Simulation summary

Measurements on GaAs (F-43m) find a band gap of 1.42 eV (zincblende, 298 K). When zinc-blende GaAs (F-43m) is calculated with GW (G₀W₀@PBE), the calculated smallest valence-to-conduction band gap at the same k-point is 0.990 eV.
We ran LDA on trigonal PtPb2 (P-3m1) (in the PtSb2 lattice) and found that its calculated bandgap energy is 0.00 eV.
Measurements on PdS2 (Pbca) find a = 5.46, b = 5.541, c = 7.531 Å (powder, on the paper's own axes). Measurements on unstrained PdS2 (Pbca) find a density of 4.75 g/cm³. We ran rev-vdW-DF2 on orthorhombic PdS2 (Pbca) (biaxially strained by -1% in the (001) plane) and found that its a-axis length is 5.460 angstrom, its cell length b is 5.535 angstrom, its c is 7.534 angstrom, its ρ is 4.974 g/cc, its ⟨d_NN⟩ is 2.178 angstrom and its d_min(S–first shell) is 2.104 angstrom.
We ran PBE on cubic PdSb2 (Pa-3) and found that its min. optical phonon freq. at Γ (imag. as negative) is 58.95 1/cm.